MACE-MPA-0 (machine-learned potential) predicts that Ti3Ir (space group #71) has a shear modulus (Hill average) of 64.79 GPa, a Young's modulus (Hill average) of 171.7 GPa, a Poisson's ratio (Hill average) of 0.325, a longitudinal speed of sound in a polycrystal of 5.304 km/s, a transverse speed of sound in a polycrystal of 2.700 km/s and an elastic Debye temperature of 359.9 K. Measurements on Ti3Ir (Pm-3n) find a Debye temperature of 239 K (polycrystal, calorimetric, T³ term of the low-temperature heat capacity).

hybrid DFT (HSE06) gives YGe2NbO8 (space group #82) a calculated band gap of 4.5 eV.